First-principles data

Task: estimate the TM result for HfIr2In (space group Fm-3m).
Answer: DOS within ~0.2 eV of EF 0.928 states/eV per atom and ⟨vF⟩ 3.220 10⁵ m/s

Task: estimate the LDA result for B8 aluminium arsenide.
Answer: DOS within ~0.2 eV of EF 0.203 states/eV per atom and ⟨vF⟩ 6.686 10⁵ m/s

Task: estimate the WC result for Ag2CuIn (space group F-43m).
Answer: formation enthalpy 0.03 eV atom⁻¹

Q: What does HSE06 give for ordered Hg0.5Mg0.5Se0.75Te0.25 (space group P-4m2)?
A: The V/N is 29.2 A^3/atom.

Q: What does r²SCAN give for AgZnAsSe4 (space group I-4)?
A: The lowest q = 0 optical phonon frequency ν_opt (minus sign if imaginary) is 45.38 cm^-1.

Task: estimate the DD-RSH-CAM result for β-GaSe (space group P63/mmc) (+2% biaxial strain in the (10-10) plane).
Answer: computed E_gap 2.33 eV
Experimentally, unstrained GaSe (P63/mmc) has a band gap of 2.0 eV.

Q: What does SevenNet-0 (machine-learned potential) give for Ta5Si (space group R-3m)?
A: The V/N is 17.5 A^3/atom.

Task: estimate the HSE06 result for InGa2Al3As4Sb2 (space group Cm) (+3% uniaxial strain along [100]).
Answer: computed minimum direct band gap 0.710 eV